Si2GeC [P-4m2]; DFT-LDA (remark: doubtful: the cell and its end members may not have kept one structure); energy of mixing from SiGe and SiC in the F-43m structure: 418.2 meV/atom
Mg2CdZn2O5 [R3m]; MACE-MPA-0 (machine-learned potential); elastic constant C44: 29.91 GPa; Poisson's ratio (Hill average): 0.345
NiSi (nickel monosilicide) [Pmmn], neutral interstitial O atom, Si-rich environment, 32 atoms per supercell; r2SCAN+rVV10 (remark: doubtful: it includes the strain energy of another functional's geometry); formation energy: 0.46 eV
In2Ga3AlSb6 [P1], Te substituting for Sb (site 5 of 6), substitution level 1/12; r2SCAN meta-GGA; calculated gap between filled and empty levels: 0.000 eV
Ga3AlAs4 [Cm], (010) facet, 5.9 Å thick; DFT-LDA; mean distance to the nearest neighbour: 2.420 Å; distance between the film's outermost nuclei: 4.414 Å; shortest distance between two atoms: 2.395 Å
ThPt2 [Fd-3m]; r2SCAN meta-GGA; lattice constant a: 7.800 Å
1T-tantalum disulfide [P-3m1]; PBE+D3(BJ); volume: 18.5 Å³ per atom [measured: TaS2 (Fmm2): volume 35.06 Å³/atom (diffraction)]
Ti4N4SO [Cm]; AM05; calculated band gap: 1.78 eV
In2GaAlSb2As2 [Cm]; DFT (PBEsol); density: 5.258 g/cm³; mean distance to the nearest neighbour: 2.567 Å; lattice constant a: 14.30 Å; lattice constant b: 4.319 Å; lattice constant c: 7.473 Å; β of the conventional cell: 100.0 °
BaAl4 [I4/mmm], Si substituting for Al (5-fold site), doped at 1 in 20, biaxially strained by +1.5% in the (001) plane; DFT-LDA; lattice constant a: 4.544 Å; lattice constant c: 10.94 Å; mean distance from the doped site to its 5 nearest neighbours: 2.604 Å; change in volume per atom: -1.202 %
HfCl4 (hafnium tetrachloride) [P2/c]; r2SCAN meta-GGA; mean electron effective mass: 2.88 electron masses
HfTaAlC [P-3m1], neutral C vacancy (next to 6 Hf), supercell size: 32 atoms, reference: pure elements; DFT (PBE); formation energy: 2.98 eV
ScIn3AlN5 [R3m]; HSE06 hybrid DFT; calculated widest gap near the Fermi level: 1.475 eV; calculated gap between filled and empty levels: 1.475 eV
Al2SeS [P63mc], 2D form, layer number N = 1; PBE+D3(BJ); mean distance to the nearest neighbour: 2.386 Å; height between the outermost atoms: 4.826 Å; lattice constant a: 3.640 Å
Ta3NbS8, Cl substituting for S (next to 1 Nb and 2 Ta) in a sheet, substitution level 1/24; DFT (PBEsol) (remark: doubtful); work function: 5.89 eV
InGaSSe [R3m], 2D form, layer count 3; DFT-LDA (remark: doubtful); electron affinity: 5.38 eV